{"compound": "Mo₂Sn₃Sb", "space_group": "Fmm2", "method": "PET-OMat-S (machine-learned potential)", "formation energy from the elements [eV/atom]": 0.0}
{"compound": "wurtzite zinc telluride", "space_group": "P6₃mc", "method": "PET-OMat-S (machine-learned potential)", "V/N [A^3/atom]": 30, "experiment": "volume = 27.59 Å³/atom (diffraction)"}
{"compound": "CaY₂TiO₆", "space_group": "R3", "method": "AM05", "remark": "doubtful", "hole effective mass mh* harmonically averaged over directions [m_e]": 2.363}
{"compound": "Hf₄Nb₄NiPd₃", "space_group": "I4mm", "method": "r2SCAN", "V/N [A^3/atom]": 18}
{"compound": "CaAgI5Br", "space_group": "P1", "method": "MS-PBEl", "density of states N(E) averaged over approximately EF ± 0.2 eV [states/eV per atom]": 0.424}
{"compound": "SnPtS₄", "space_group": "P3̄m1", "system": "under uniaxial strain of +1.5% in the [11̄00] direction", "method": "PBEsol on HSE06 bands with spin–orbit coupling", "mean mobility of electrons over crystal directions at 300 K [cm²/Vs]": 118.1, "electron mobility along the stress direction at 300 K [cm²/Vs]": 165.0, "average μe perpendicular to the stress direction at T = 300 K [cm²/Vs]": 94.60, "one-third of the trace of the hole mobility tensor at 300 K [cm²/Vs]": 19.58, "hole mobility along the stress direction at 300 K [cm²/Vs]": 12.59, "mean hole mobility transverse to the applied stress at 300 K [cm²/Vs]": 23.07}
{"compound": "Li₂Ga₂Se₃Te", "space_group": "C2", "system": "biaxially strained by +2% in the (010) plane", "method": "r2SCAN", "E(ε) − E(0) [meV/atom]": 3.403, "direction-averaged in-plane stress σip (positive for tension) [GPa]": 1.066}
{"compound": "TaMoZnPt", "space_group": "Pmmm", "method": "LDA", "density of states N(E) averaged over approximately EF ± 0.2 eV [states/eV per atom]": 0.741, "mean Fermi velocity ⟨vF⟩ [10⁵ m/s]": 3.989}